How well do first-principles methods describe TiAuAl (P63/mmc)?

Lattice constant c. Experiment gives 5.829 Å (InNi2 type, annealed at 500 C, quenched, X-ray powder diffraction). Calculations give 5.754 Å with r²SCAN.

Lattice constant a. Experiment gives 4.407 Å (InNi2 type, annealed at 500 C, quenched, X-ray powder diffraction) and 4.41 Å (diffraction). Calculations give 4.419 Å with r²SCAN.